Simulation summary

[HSE06@PBE] Ga6P3Sb2As (space group C2), (100) surface, 18.4 Å film: theoretical Eg^dir = 1.308 eV
[r²SCAN+rVV10] monoclinic MgSn2O3 (space group C2/m, #12), isolated sheet, 2 ML: theoretical Eg^dir = 1.772 eV
[PBE0@PBE] LiSbO2 (space group P4mm), sheet, 2 layers: theoretical Eg^dir = 3.939 eV
[DFT (PBEsol)] (100)-oriented monoclinic MgGeO3 surface (space group C2/m, #12), 6.2 Å thick layer: theoretical Eg^dir = 3.714 eV; vs measured: bulk MgGeO3 (Pbca): optical gap 5.68 eV (polycrystal, 295 K, diffuse reflectance)
[PBE0@PBE] rhombohedral KInS2 (space group R-3m, #166): theoretical Eg^dir = 3.710 eV
[HSE06@PBE] (0001)-oriented ilmenite MgSnO3 surface, 18.8 Å thick layer: theoretical Eg^dir = 4.605 eV
[PBEsol+D3(BJ)] Zn3GeO4 (space group R3m), (11-20) surface, 5.1 Å film: theoretical Eg^dir = 1.538 eV
[PBE0@PBE] 2H-GaS, isolated sheet, 2 ML: theoretical Eg^dir = 3.840 eV; vs measured: bulk GaS (P63/mmc): smallest direct gap 2.92 eV (modulated reflectance at room temperature)